K3CrMo2O6 (space group C2/m)
functional: hybrid DFT (HSE06)
remark: not the ground state; doubtful: the cell isn't fully relaxed
calculated bandgap: 0.44 eV

BeZn3S4 (space group R3m, No. 160)
functional: PBEsol on HSE06 bands + SOC
300 K electron mobility averaged over x, y and z: 410.1 cm² V⁻¹ s⁻¹
basal-plane electron mobility at 300 K: 403.6 cm² V⁻¹ s⁻¹
mobility of electrons parallel to the c axis at T = 300 K: 423.1 cm² V⁻¹ s⁻¹
μ_h (300 K, directional average): 47.55 cm² V⁻¹ s⁻¹
hole drift mobility μ_p (⊥ c, T = 300 K): 61.27 cm² V⁻¹ s⁻¹
μ_h along c at 300 K: 20.12 cm² V⁻¹ s⁻¹

ScInN2 (space group R-3m, No. 166), at 4 GPa
functional: DFT-PBEsol
remark: without LO-TO splitting
ω_max(Γ): 597 cm⁻¹

In2NP (space group Pmc21, No. 26)
functional: DFT-PBEsol
volume: 19.9 Å^3/atom

Fe2Al3 (space group P-3m1, No. 164)
functional: DFT-PBEsol
volume: 14.0 Å^3/atom

CsRbPb2STe2 (space group Cm, No. 8), +5.4% shear strain between [001] and [010]
functional: PET-MAD-S 1.6 (machine-learned potential)
energy relative to the unstrained structure: 2.610 meV atom⁻¹
shearing stress: 0.355 GPa

MgY2Zn (space group Fm-3m, No. 225)
functional: hybrid DFT (HSE06)
volume: 25.2 Å^3/atom

YScInGaN4 (space group Pm, No. 6)
functional: r²SCAN+D3(BJ)
m_h* (harmonic average over directions): 1.186 m_e
highest Gamma-point phonon wavenumber of the calculated cell: 644.0 cm⁻¹
mixing energy relative to Sc2InGaN4 and Y2InGaN4 in the Amm2 structure: 14.26 meV atom⁻¹

AgAl (space group Pmmn, No. 59)
functional: DFT-PBEsol
calculated bandgap: 0.00 eV

B2NP (space group Pmc21, No. 26), +2.4% biaxial strain in the (001) plane
functional: GFN1-xTB (tight binding)
calculated bandgap: 2.25 eV

LaLuIr4B4N2 (space group Cmmm, No. 65)
functional: DFT (r2SCAN)
volume: 12.4 Å^3/atom

MoW2N6 (space group C222, No. 21)
functional: optB88-vdW
m_h* (harmonic average over directions): 0.735 m_e
mixing energy relative to WN2 and MoN2 in the P6422 structure: 2.582 meV atom⁻¹

La2TeH4 (space group R-3m, No. 166)
functional: hybrid DFT (HSE06)
calculated lowest direct band-gap energy E_dir: 2.873 eV
m_h* (harmonic average over directions): 0.608 m_e

CaTe (space group P63/mmc), +1% uniaxial strain along [1-100]
functional: DFT-PBEsol
lowest zone-center optical phonon frequency (negative if imaginary): 84.22 cm⁻¹
average κ_L at 300 K: 4.826 W/m·K
lattice thermal conductivity perpendicular to the c axis at 300 K: 4.503 W/m·K
κ_L along the c axis at 300 K: 5.471 W/m·K
κ_l,avg (300 K, no isotope scattering): 4.963 W/m·K

In4GaSb5 (space group R3m, No. 160)
functional: DFT-PBEsol
bulk modulus: 44 GPa

cinnabar (mercuric sulfide) (space group P3221, No. 154), -1.5% biaxial strain in the (10-10) plane
functional: r²SCAN+D3(BJ)
unit-cell parameter c: 9.412 Å
calculated density: 8.133 g/cm³
average nearest-neighbor distance: 2.389 Å
distance from mercury to the closest atom in its first coordination shell: 2.387 Å
lattice strain perpendicular to the (10-10) planes: 1.380 %
experiment: unstrained HgS (cinnabar type (B9), P3121): a = 4.16, c = 9.52 Å; unstrained HgS (trigonal, red, P3121): density 8.1 g/cm³ (293 K)

MnS2 (manganese disulfide) (space group R-3m, No. 166), +3.6% biaxial strain in the (0001) plane, other dimensions held
functional: hybrid DFT (HSE06)
calculated bandgap: 0.32 eV
experiment: unstrained MnS2 (Pa-3): band gap 2.0 eV (approximate value quoted from Zhou et al.)

NaSe (sodium diselenide) (space group P63/mmc, No. 194)
functional: vdW-DF3-opt1
volume: 24.6 Å^3/atom

Rb2AuCl (space group Cmcm, No. 63)
functional: CAM-B3LYP
lowest zone-center optical phonon frequency (negative if imaginary): 15.07 cm⁻¹

VNi (space group P21/m, No. 11), +1.6% uniaxial strain along [010]
functional: DFT (LDA)
density of states within about 0.2 eV of the Fermi energy: 1.204 states/eV per atom
mean magnitude of the group velocity on the Fermi surface: 2.572 10⁵ m/s
energy relative to the unstrained structure: 2.755 meV atom⁻¹
stress along the uniaxial loading direction (positive for tension): 4.978 GPa

Si2CN4 (space group Aea2, No. 41)
functional: DFT-PBEsol
volume: 13.4 Å^3/atom

Na2Li2TiO4 (space group C2/m, No. 12), on the lattice of Na2Li2HfO4
functional: DFT-PBEsol
remark: without LO-TO splitting
ω_max(Γ): 602 cm⁻¹

RhPb2 (space group Fm-3m, No. 225)
functional: PBEsol+DMFT
max. long-lived d moment (PM state): 0.044 Bohr magnetons
maximum instantaneous local moment of a d shell: 1.126 Bohr magnetons
quasi-particle mass in units of the bare band mass: 1.062

Ti2SnS5Se (space group P3m1, No. 156)
functional: HSE06+D3(BJ)
calculated bandgap: 0.38 eV